Volume: theory against experiment

cubic UO2: calculated: r2SCAN meta-GGA 13.63 Å³/atom; PBE0 13.58 Å³/atom; PBE+D3 13.06 Å³/atom; B3LYP 14.04 Å³/atom; DFT (PBEsol) 12.77 Å³/atom | lab: 13.63 Å³/atom (diffraction)
BaSm2CoO5 (Immm): calculated: r2SCAN+U 14.53 Å³/atom; DFT (PBE) 14.61 Å³/atom; HSE06 hybrid DFT 14.45 Å³/atom | lab: 14.54 Å³/atom (diffraction)
Cs2Th(AsO4)2 (I41/amd): calculated: r2SCAN meta-GGA 19.37 Å³/atom | lab: 19.19 Å³/atom (293 K, diffraction)
GdRh5 (P6/mmm): calculated: r2SCAN meta-GGA 16.73 Å³/atom; SevenNet-l3i5 (machine-learned potential) 17.32 Å³/atom; DFT (PBEsol) 16.43 Å³/atom; DFT (PBE) 17.11 Å³/atom | lab: 16.60 Å³/atom (diffraction)
Li9Al4 (C2/m): calculated: r2SCAN meta-GGA 16.73 Å³/atom; r2SCAN+rVV10 16.66 Å³/atom; DFT (PBE) 16.6 Å³/atom; DFT (PBEsol) 16.54 Å³/atom; PET-OMat-S (machine-learned potential) 16.5 Å³/atom | lab: 17.14 Å³/atom (diffraction); 17.16 Å³/atom (298 K, diffraction)
ErNiGe2 (Immm): calculated: r2SCAN meta-GGA 17.11 Å³/atom; DFT (PBE) 17.5 Å³/atom | lab: 17.06 Å³/atom (293 K, diffraction)
FeNbF6 (P-1): calculated: r2SCAN+U 14.27 Å³/atom; r2SCAN meta-GGA 14.38 Å³/atom | lab: 14.43 Å³/atom (diffraction); 14.52 Å³/atom (diffraction)
BaCaSn3 (Cmce): calculated: r2SCAN meta-GGA 33.2 Å³/atom | lab: 32.46 Å³/atom (293 K, diffraction)
C7H7CoNO6 (C2/c): calculated: r2SCAN+rVV10 9.22 Å³/atom | lab: 9.58 Å³/atom (293 K, diffraction)
TiCrP (P-62m): calculated: DFT (PBE) 12.79 Å³/atom; DFT-LDA 12.08 Å³/atom; r2SCAN meta-GGA 12.65 Å³/atom; HSE06 hybrid DFT 12.4 Å³/atom; MS-B86bl 12.68 Å³/atom | lab: 12.96 Å³/atom (diffraction)
fluorite-type VH2: calculated: r2SCAN meta-GGA 6.12 Å³/atom; PET-OMAD-S (machine-learned potential) 6.009 Å³/atom; DFT (PBE) 6.221 Å³/atom; DFT-LDA 5.888 Å³/atom; DFT (PBEsol) 6.02 Å³/atom | lab: 6.49 Å³/atom (diffraction)
Tl2PbHfSe4 (C2/c): calculated: r2SCAN meta-GGA 28.66 Å³/atom; r2SCAN+rVV10 27.96 Å³/atom | lab: 27.82 Å³/atom (296 K, diffraction)